{"compound": "IrIn2", "space_group": "Fm-3m, cubic", "system": "neutral interstitial In (In_i), 24 atoms per supercell", "method": "DFT-PBEsol", "D(E) averaged from about 0.4 eV below to about 0.4 eV above EF [states/eV per atom]": 0.410}
{"compound": "inverse Heusler Mn2CoGa", "space_group": "F-43m", "system": "Rh substituting for Co, 1 in 8", "method": "DFT-PBEsol", "remark": "doubtful", "unit cell dimension a [Å]": 5.690, "average bond length at the dopant site (8 nearest neighbors) [Å]": 2.521, "per-atom volume change ΔV/V0 [%]": 1.415}
{"compound": "InNbO3", "space_group": "R-3, rhombohedral", "system": "two-dimensional structure, 1-layer", "method": "r2SCAN+rVV10", "electron affinity (EA) [eV]": 3.28}
{"compound": "Cd3HgZn2S6", "space_group": "P3m1, trigonal", "system": "Al incorporated on the Cd sublattice (Al_Cd) (site 1 of 3), 1 of 12 replaced", "method": "PET-OMAD-S (machine-learned potential)", "ΔE_sub [eV]": -0.91}
{"compound": "AlMgZnSbO6", "space_group": "R3", "method": "DFT-HSE06", "E_f [eV/atom]": -2.19}
{"compound": "anti-CdI2-type Ti2O", "space_group": "P-3m1, trigonal", "system": "N incorporated on the O sublattice (N_O), N doping level: 5.56%", "method": "DFT-HSE06", "D(E) averaged from about 0.4 eV below to about 0.4 eV above EF [states/eV per atom]": 0.249}
{"compound": "Ru2CoNi2Al5(110) slab", "space_group": "P4mm, tetragonal", "system": "slab thickness = 6.2 Å", "method": "DFT-PBEsol", "computed Eg [eV]": 0.00}
{"compound": "BaGe3", "space_group": "I4/mmm, tetragonal", "method": "DFT-r2SCAN", "unit cell dimension a [Å]": 7.791, "c lattice constant [Å]": 12.92, "mass per unit volume [g cm⁻³]": 6.017, "average nearest-neighbor distance [Å]": 2.755, "average distance from Ge to its 5 nearest neighbors [Å]": 2.746, "measured": "a = 7.824, c = 12.784 Å (X-ray powder diffraction)"}
{"compound": "HC2N3", "space_group": "Cmc21", "system": "(110) surface, 7.7 Å film", "method": "DFT-r2SCAN", "computed lowest direct bandgap [eV]": 3.688}
{"compound": "CaCu2O3(100) slab", "space_group": "Pmmn, orthorhombic", "system": "slab thickness = 6.1 Å", "method": "DFT-r2SCAN", "WF [eV]": 3.93}
{"compound": "Al2O3(10-10) slab", "space_group": "P63/mmc, hexagonal", "system": "slab thickness = 7.8 Å", "method": "r2SCAN+D3(BJ)", "surface energy [J/m2]": 1.85, "measured": "Al2O3 (phase not stated): mean surface energy = 0.905 J/m² (polycrystal)"}
{"compound": "2H-TaSe2", "space_group": "P63/mmc", "system": "Al substituting for Ta, 1 in 8", "method": "DFT-r2SCAN", "remark": "doubtful: the cells may differ in a second way, such as a distortion that only some of them made, so their differences needn't come from the stated change", "D(E) averaged from about 0.4 eV below to about 0.4 eV above EF [states/eV per atom]": 0.468}
{"compound": "Ba2HgP2", "space_group": "Cmc21, orthorhombic", "method": "DFT-PBEsol", "hole conductivity effective mass (directional harmonic mean) [m0]": 0.279}
{"compound": "Mn2As", "system": "slab model of the (110) surface, film thickness ~8 Å", "method": "DFT-PBEsol", "remark": "doubtful", "unit cell dimension a [Å]": 3.861, "b-axis lattice constant [Å]": 5.461, "average nearest-neighbor distance [Å]": 2.332, "geometric thickness (center to center of the outermost atoms) [Å]": 6.090}
{"compound": "In4GaP4As", "space_group": "I-4m2", "method": "DFT-PBEsol", "bulk modulus K [GPa]": 67}
{"compound": "Sn2Se3Te", "space_group": "Pm, monoclinic", "method": "HSEsol", "computed largest gap near EF [eV]": 0.330, "computed energy gap between occupied and unoccupied states [eV]": 0.330}
{"compound": "Fe2P", "space_group": "Pnma", "system": "(001) surface, 12.9 Å film", "method": "DFT-HSE06", "remark": "doubtful", "WF [eV]": 4.24}
{"compound": "Mg7Sb", "space_group": "P-6m2, hexagonal", "system": "neutral antisite Mg on the Sb sublattice (Mg_Sb), 48-atom supercell, Mg-rich conditions", "method": "SevenNet-0 (machine-learned potential)", "energy of formation [eV]": -0.02}
{"compound": "cubic CaAuBi(110) slab", "system": "slab thickness = 9.7 Å", "method": "DFT (LDA)", "remark": "doubtful: it includes the strain energy of another functional's geometry", "surface energy [J/m2]": 0.94}
{"compound": "RhPtPd2Ga2", "space_group": "Pmc21", "system": "(110) surface, 10.8 Å film", "method": "SG4", "D(E) averaged from about 0.2 eV below to about 0.2 eV above EF [states/eV per atom]": 0.562}
{"compound": "SrOsO3(001) slab", "space_group": "C2/m, monoclinic", "system": "slab thickness = 4.1 Å", "method": "DFT-PBEsol", "surface energy [J/m2]": 0.90}
{"compound": "FeGeO3 clinopyroxene", "space_group": "C2/c", "system": "(001) surface, 10.0 Å film", "method": "EV93", "maximum local spin moment [Bohr magnetons]": 3.622}
{"compound": "Ru3Pt2Ni(010) slab", "space_group": "Cm, monoclinic", "system": "slab thickness = 5.4 Å", "method": "SevenNet-l3i5 (machine-learned potential)", "surface energy [J/m2]": 2.29}
{"compound": "MoFe4", "space_group": "I4/m, tetragonal", "method": "PBEsol+SOC", "D(E) averaged from about 0.2 eV below to about 0.2 eV above EF [states/eV per atom]": 0.734, "maximum local spin moment [Bohr magnetons]": 2.139, "largest single-atom μ_orb (magnitude) [Bohr magnetons]": 0.054}
{"compound": "Y2GaSi2", "space_group": "P4/mbm, tetragonal", "system": "neutral antisite Y on the Ga sublattice (Y_Ga), 30 atoms per supercell", "method": "DFT (LDA)", "D(E) averaged from about 0.4 eV below to about 0.4 eV above EF [states/eV per atom]": 0.431}
{"compound": "MgLa2Ga2", "system": "slab model of the (100) surface, roughly 8 angstroms thick, using the ordered phase's crystallographic axes", "method": "DFT-PBEsol", "WF [eV]": 3.00}
{"compound": "Ti4FePd3(110) slab", "space_group": "P4/mmm, tetragonal", "system": "slab thickness = 10.0 Å", "method": "DFT-r2SCAN", "surface energy [J/m2]": 1.95}
{"compound": "In3Se2", "space_group": "Fdd2, orthorhombic", "method": "HSEsol", "computed Eg [eV]": 0.00}
{"compound": "Ta2TiPt2Se10", "space_group": "Cm, monoclinic", "system": "two-dimensional structure, 1-layer", "method": "rVV10", "WF [eV]": 5.23}
{"compound": "A15 Nb3Sn", "system": "Y incorporated on the Nb sublattice (Y_Nb), 1 of 24 replaced", "method": "PET-OMAD-S (machine-learned potential)", "ΔE_sub [eV]": 0.64}
{"compound": "NaNdO2(001) slab", "space_group": "I41/amd, tetragonal", "system": "slab thickness = 5.3 Å", "method": "DFT-HSE06", "magnetic moment [Bohr magnetons per atom]": 0.75}
{"compound": "LuSbI6", "space_group": "C2, monoclinic", "system": "Se incorporated on the I sublattice (Se_I) (site 3 of 3), 1 of 24 replaced", "method": "rVV10", "remark": "doubtful: the moment doesn't fit the electron count, so bands are partly filled on this k-mesh", "net spin magnetic moment per cell [Bohr magnetons]": 0.750, "maximum local spin moment [Bohr magnetons]": 0.297}